compound	space group	case	functional	remark	result	lab value
BaCdAs2O7	P-1	-	r2SCAN+rVV10	-	formation energy per atom -1.9 eV/atom	-
Cu3GeO4	Pmn21	-	r2SCAN+rVV10	-	density 6.00 g/cm3; energy relative to competing phases 133 meV atom⁻¹; cohesive energy (E_coh) 4.46 eV/atom; total density of states (TDOS) at EF 0.44 per eV per atom	-
PbS2	I4/mcm	H at an interstitial site	r2SCAN, against HSE06's band edges	-	ΔE_form(H_i, q = +1) at the VBM 1.30 eV	-
Cu5S4	P6_3/mmc	-	r2SCAN meta-GGA	-	net spin moment 0.0 μB/atom	-
pyrite-type MgTe2	-	(210) face	r2SCAN meta-GGA	-	surface energy 0.4 J/m2	-
rhombohedral perovskite AlLaO3	-	-	HSE06 with spin-orbit coupling where it matters, over all directions	-	me* 0.58 m0	-
Ir4Cu3O12	Im-3	-	r2SCAN meta-GGA	the magnetic order is undecided	net spin moment 0.3 μB/atom	-
Zn5TeSe4	I-4	(130) surface	r2SCAN meta-GGA	-	surface energy 0.5 J/m2	-
Pt3Al	Pm-3m	-	r2SCAN meta-GGA	-	formation energy per atom -0.7 eV/atom	Pt3Al (P4/mbm): formation enthalpy -280 kJ/mol (quoted from the de Boer 1988 and Pretorius 1991 compilations)
calcite-type InBO3	-	-	r2SCAN+rVV10	-	G-modulus 78 GPa; elastic modulus (E) 205 GPa	-
Nb2Ta3B6	Cmmm	(010) face	r2SCAN meta-GGA	-	surface energy 3.7 J/m2	-
In5As3Se3	Pmm2	neutral missing Se atom	r2SCAN+rVV10	-	vacancy-induced change in total magnetic moment 0.00 μB	-
Zn5Ti2Ge	Pbam	-	r2SCAN meta-GGA	-	formation energy per atom -0.3 eV/atom	-
Heusler GaTiCo2	-	(210) face	r2SCAN meta-GGA	-	surface energy 2.7 J/m2	-
Y3AlSe6	Cmc21	-	r2SCAN meta-GGA	-	volume per atom 26 A^3/atom	-
Cu2SiTe3	Cc	N at an interstitial site	the study of a defect (r2SCAN+rVV10, against HSE06's band edges)	-	defect formation energy E_f (EF at midgap, most favorable chemical potentials) 3.51 eV; interstitial formation energy at mid-gap (elemental reference) 1.17 eV	-
TaRhAl	Pnma	-	r2SCAN meta-GGA	-	G-modulus 59 GPa; elastic modulus (E) 159 GPa	-
ordered Rb0.5K1.5SeO3	P-3	-	r2SCAN+rVV10	-	volume per atom 19 A^3/atom	-
Ru3Nb2Ta	Pmma	(101) face	r2SCAN meta-GGA	-	surface energy 2.7 J/m2	-
double perovskite TaAlSr2O6	-	-	DD-r2SCANH with spin-orbit coupling	-	minimum direct energy gap less the fundamental gap with the dielectric-dependent hybrid DD-r²SCANH 0.00 eV	-
YGe2	Cmmm	(010) surface	DFT (PBEsol)	-	work function 4.6 eV	-
α-Ta2C	P-3m1	(01-11) surface	r2SCAN meta-GGA	on (01−11), with the saddle 0.67 eV below the gas	r2SCAN activation energy for H2O dissociation from the gas phase 0.00 eV	-
Cd4ZnS5	P63mc	-	r2SCAN meta-GGA	-	volume per atom 24 A^3/atom	-
TiVAl2	P4/mmm	-	r2SCAN meta-GGA	-	maximum local magnetic moment 1.62 μB; μ_0M_s 0.00 T; Fermi-level spin polarization magnitude 0.00 %; E(lowest non-FM order) − E(FM) -98 meV per magnetic atom	-
YEr7Na24Br48	P-1	-	r2SCAN+rVV10	-	bulk elastic modulus 22 GPa	-
M-YTaO4	C2/c	interstitial Na	r2SCAN, against HSE06's band edges	-	donor CTL below the CB minimum 1.02 eV; distance of the deepest charge transition level from the closer band edge 1.02 eV	-
BiIn2AsS6	P21	-	r2SCAN meta-GGA	-	ε∞ (r2SCAN) 8.51	-
TaTiSi	Fddd	H at an interstitial site	r2SCAN meta-GGA	-	H binding energy (one added atom) 0.42 eV; relaxation volume Ω_rel of an interstitial hydrogen atom 1.8 Å³; net spin moment change of the simulation cell after inserting one hydrogen atom 0.00 μB	-
Al2GaN3	Cmc2_1	-	an optimally tuned hybrid with spin-orbit coupling	-	computed electronic band gap 5.5 eV	Al2GaN3 (alloy, P63mc): band gap 4.87 eV (film, optical transmittance and reflectance)
BeMgSi2P4	I-4	substitutional Ir impurity at the Si site	the study of a defect (r2SCAN, against HSE06's band edges)	-	defect formation energy E_f (EF at midgap, most favorable chemical potentials) 2.97 eV; formation energy of the defect on its preferred site (Fermi level at midgap, most favourable chemical potentials) 2.97 eV	-
PbSnB2O6	R-3	-	r2SCAN+rVV10	-	density 6.15 g/cm3; energy relative to competing phases 10 meV atom⁻¹; cohesive energy (E_coh) 5.82 eV/atom	-
Zr2Dy2O7 pyrochlore	-	-	r2SCAN meta-GGA	-	bulk elastic modulus 181 GPa	-